Simulation summary

Crystal	Symmetry	Case	measured	Theory	Remark	Result
Gd2LuO10Si2Y	P-1	-	-	r²SCAN+U, at the excited state's structure	-	Ce³⁺ 5d level depth below the CBM 0.81 eV
Ir7La16MnO48	P-1	-	-	r2SCAN	-	bulk modulus 80 GPa
BNbNi2O6	Pnma	-	volume 9.73 Å³/atom (diffraction)	r²SCAN+U	-	volume per atom 9.8 Å3/atom
Co4Fe3Mn	R-3m	-	-	r2SCAN	-	volume per atom 11.5 Å3/atom
CaSn(PO4)2	C2/m	(112) surface	-	r2SCAN	-	E_surf 0.97 J/m2
La2O6W	C2/c	-	-	r²SCAN, of the electrons alone, at long wavelengths	-	optical anisotropy Δn 0.077; refractive index (RI) 2.059
CsMn3O24Si8W	P2	-	-	r2SCAN	the magnetic order is undecided	magnetic moment 0.11 μB per atom
monoclinic silver antimony sulfide	C2/c	-	-	r²SCAN+rVV10	-	bulk modulus 32 GPa
SrSc3HfInCON	Cmcm	(010) surface	-	r2SCAN	-	work function Φ 1.77 eV
CdF2H6N2	C2	-	-	r²SCAN+D4	-	volume per atom 8.1 Å3/atom
AgCu3O4	Cmmm	-	-	r2SCAN	the magnetic order is undecided	maximum local magnetic moment 0.46 μ_B; saturation magnetisation μ_0M_s 0.13 T; unsigned degree of spin polarisation at EF 6 %
ZnGa2SiAs4	P-42m	-	-	r2SCAN	-	volume per atom 22.1 Å3/atom
Al7As5Se3	Pmc21	Ge_As defect	-	r²SCAN+rVV10, against HSE06's band edges	-	acceptor ionisation energy (EA − EV) 0.61 eV; depth of the deepest CTL from the closest band edge 0.61 eV; peak position of the acceptor luminescence band 1.85 eV; classical capture barrier 3.03 eV
O8S2Si	P21/c	-	-	HSE06	-	computed band-gap energy 6.74 eV
CuTe4Tl2V	Fddd	-	-	r²SCAN+rVV10	-	volume per atom 31.6 Å3/atom
C2Sc3	Fddd	-	-	r2SCAN	-	density ρ 3.32 g/cm^3; signed distance to the hull of all other phases (positive above) 14 meV per atom; cohesive energy 6.07 eV per atom; DOS at EF 0.03 per eV per atom
MgBeGe2As4	I-4	-	-	HSE06	-	computed smallest direct gap 1.51 eV; bandgap calculated with spin–orbit coupling (SOC) 1.16 eV; density ρ 4.48 g/cm^3; signed distance to the hull of all other phases (positive above) 46 meV per atom
ScPaHf23Si7O64	P1	-	-	r2SCAN	-	density ρ 9.06 g/cm^3; signed distance to the hull of all other phases (positive above) 76 meV per atom; cohesive energy 7.46 eV per atom
Ge2Hf2Ti	P4/mbm	-	-	r2SCAN	-	volume per atom 18.0 Å3/atom
CoFeSi2	P21	-	-	revTPSS	-	maximum local magnetic moment 0.64 μ_B; saturation magnetisation μ_0M_s 0.28 T; unsigned degree of spin polarisation at EF 4 %; FM stabilisation energy against the most favourable competing order 23 meV per magnetic atom
Ni2P4Rb	I4/mmm	-	-	PBEsol	-	bulk modulus 101 GPa
YPt2Al	P63/mmc	(10-12) surface	-	r2SCAN	-	E_surf 1.48 J/m2
AlLiMgNb6O11	P21/m	(100) surface plane	-	r2SCAN	-	ionization energy 4.27 eV
LiCaTeI	P-3m1	-	-	r²SCAN+rVV10, without spin-orbit coupling, averaged at 300 K, over all directions	-	⟨mh*⟩ 1.19 m_e
Ca7Cd4Sb4Te5	R-3m	-	-	G0W0 with spin-orbit coupling	-	computed band-gap energy 1.14 eV
ZrGa2Al	I4/mmm	(114) surface	-	r2SCAN	-	E_surf 1.35 J/m2
AsBaMn2N	Cmcm	-	-	r2SCAN	-	density ρ 5.93 g/cm^3; signed distance to the hull of all other phases (positive above) 90 meV per atom; cohesive energy 4.03 eV per atom
Ti9Pt2C8	R-3m	-	-	r2SCAN	-	rigidity modulus 127 GPa; Young's modulus E 324 GPa
Mg3O4Zn	Pm-3m	-	-	r²SCAN+rVV10	-	magnetic moment 0.00 μB per atom
As15BaLa16	Fm-3m	spin polarization neglected	-	r²SCAN+rVV10	-	computed band-gap energy 0.00 eV
Na2NiGa6Al20O41	C2/m	-	-	r2SCAN	-	density ρ 4.15 g/cm^3; signed distance to the hull of all other phases (positive above) 23 meV per atom; cohesive energy 5.94 eV per atom
BaSn2O5	P-1	-	-	HSE06	-	computed band-gap energy 4.29 eV